Calculated properties

DFT-LDA gives Mn3AsCl2Br (Pm, monoclinic) (-1.5% equibiaxial strain in (010), other strain components zero) a net moment of 2.1 μB per atom.

HSE06 hybrid DFT predicts that Ga2Se2S (Cm, monoclinic) (fixed Sb2Se2S cell) (remark: doubtful: a control may not isolate what it is meant to, or may not be quite as described) has a calculated band gap of 1.1 eV.

PET-OMAD-S (machine-learned potential) predicts that ordered Ta0.5Nb0.5W3 (Cmmm, orthorhombic) has a bulk modulus of 262 GPa.

r2SCAN meta-GGA predicts that ilmenite-type LiNbO3 (R-3) (+2.25% uniaxial strain along [1-100], other dimensions held) has an energy relative to the unstrained cell of 3.525 meV/atom and a uniaxial stress, positive in tension of 4.886 GPa.

DFT (PBEsol) predicts that InGa6P7 (I-4m2, tetragonal) (-1% (110) biaxial strain) has a volume of 21 Å³ per atom.

r2SCAN meta-GGA gives MgTaRuIr (F-43m, cubic) a bulk modulus of 234 GPa.

PET-OMAD-S (machine-learned potential) predicts that SnCdSeTe (R3m) (remark: doubtful: it includes the strain energy of another functional's geometry) has an energy of formation of -0.4 eV per atom.

PET-OMat-S (machine-learned potential) gives Mn4Pt5 (I4/mmm, tetragonal) a shear modulus (Hill average) of 52.21 GPa, a Young's modulus (Hill average) of 139.7 GPa, an elastic constant C11 of 202.8 GPa, an elastic constant C12 of 111.7 GPa, an elastic constant C13 of 116.0 GPa and an elastic constant C33 of 199.4 GPa.

DFT-LDA predicts that ordered Cd0.4Hg0.6S0.6Se0.4 (Imm2, orthorhombic) (remark: doubtful: it includes the strain energy of another functional's geometry) has an energy of formation of -0.4 eV per atom.

rSCAN predicts that ordered Ta0.5Nb0.5C (P-3m1, trigonal) (at 8 GPa) (remark: doubtful) has a density of states within about 0.2 eV of the Fermi level of 0.451 states/eV per atom.

rVV10 gives C7H7NO2Se4 (P2_1/c, monoclinic) a volume of 13 Å³ per atom.

GW (G0W0 from r2SCAN) gives orthorhombic GeSe (uniaxially strained by +1.5% along [010]) a calculated smallest direct gap of 1.441 eV. In the lab, unstrained GeSe (Pnma) shows a smallest direct gap of 1.15 eV (single crystal, room-temperature absorption).